Experimentally, InSe (P63/mmc) has a band gap of 1.34 eV (as the energy of the lowest free exciton, at 17 K, by optical absorption, on a single crystal).
Task: estimate the RS-DDH result for β-InSe (space group P63/mmc) (-1% uniaxial strain along [11-20]).
Answer: computed bandgap energy 1.35 eV

Q: What does HSE06 give for orthorhombic ordered PtSe0.5S0.5 (space group Fmmm) (under uniaxial strain of -0.75% in the [100] direction) (remark: without LO-TO splitting)?
A: The highest optical phonon frequency at Γ is 408 cm-1.

Task: estimate the PET-MAD-S 1.6 (machine-learned potential) result for tetragonal Al2Au2Y (space group I4/mmm) (remark: without LO-TO splitting).
Answer: highest optical phonon frequency at Γ 313 cm-1

Task: estimate the EAM (force field) result for tetragonal PdCo2Fe (space group P4mm).
Answer: atomic volume 12.3 Å^3/atom

Q: What does HSEsol give for omega-phase Ti (remark: without LO-TO splitting)?
A: The highest optical phonon frequency at Γ is 256 cm-1.

Task: estimate the PET-OMat-S (machine-learned potential) result for hexagonal NbHfN2 (space group P-6m2) ((1,1) superlattice).
Answer: atomic volume 11.3 Å^3/atom

Q: What does r2SCAN+D3(BJ)-ATM give for Rh3Cu6InSn2 (space group C2/m)?
A: The atomic volume is 14.1 Å^3/atom.

Q: What does HSEsol give for monoclinic AlCuY (space group C2/m)?
A: The DOS near E_F (about ±0.2 eV) is 0.476 states/eV per atom.

Q: What does r²SCAN give for hexagonal AgKF2 (space group P63/mmc)?
A: The computed minimum direct band gap is 2.553 eV.

Task: estimate the LDA result for orthorhombic PtCuRu2O8 (space group Immm) (-1.5% biaxial strain parallel to (100)).
Answer: computed bandgap energy 0.00 eV

Task: estimate the PBEsol result for trigonal TaTi3C2As2 (space group P3m1).
Answer: ρ(300 K) 53.5 μΩ cm

Q: What does HSE06 give for Sc3O (space group P63/mcm)?
A: The DOS near E_F (about ±0.2 eV) is 0.557 states/eV per atom.